Simulation summary

EV93 gives ordered Sn0.5Ge0.5 (space group C2/m) a calculated band gap of 0.0 eV. r2SCAN gives ZrTa2Ti3Sn3 (space group Amm2) a calculated band gap of 0.0 eV. r2SCAN gives Zr2PtNiSi4 (space group Cmc21) (Cmc21 order with 50% unlike pairs) a calculated band gap of 0.0 eV. LDA predicts that C16H14IN3S2 (space group P1) has a calculated band gap of 2.5 eV. PBEsol gives CuHgF5 (space group C2/m) a calculated band gap of 0.0 eV. BLYP predicts that HfCuIr2Co2Al2 (space group P-4m2) has a calculated band gap of 0.0 eV. PBEsol+SOC predicts that VCu3 (space group Fm-3m) has a calculated band gap of 0.0 eV. Experiment gives Ba2In2O5 (Ima2) an optical gap of 2.94 eV (at an unstated temperature, by diffuse reflectance spectroscopy, on a polycrystal). HLE17 gives Ba2In2O5 (space group Ima2) (+1% biaxial strain in the (001) plane) a calculated band gap of 1.8 eV. As measured, ZnGa2Se4 (defective stannite, I-42m) has a band gap of 2.32 eV (single crystal, 298 K, optical absorption). HSE06 gives ZnGa2Se4 (space group Fd-3m) a calculated band gap of 1.4 eV. HSE06 gives NaAlTe2 (space group I-42d) (on the lattice of AgAlTe2) a calculated band gap of 3.5 eV. SCAN gives Cs2GeClBr3 (space group Immm) (-1% biaxial strain in the (001) plane) a calculated band gap of 1.4 eV. In the lab, Ga0.6In0.4As (alloy, F-43m) shows a band gap of 0.9 eV (polycrystal, direct, n-type, extrapolated to 0 K, optical absorption). revPBE0 gives In2Ga3As5 (space group Imm2) (+2% biaxial strain in the (001) plane) a calculated band gap of 1.1 eV. WC gives Cu2HgSiSeTe3 (space group Cc) a calculated band gap of 0.0 eV. PBEsol gives BaGeAs2O8 (space group C2/m) (+1.6% biaxial strain in the (001) plane) a calculated band gap of 2.7 eV. HSE06 predicts that CsCoS2 (space group R3m) (on the lattice of CsIrS2) has a calculated band gap of 1.8 eV. HSE06 predicts that LiScSn2O6 (space group R3) has a calculated band gap of 4.4 eV.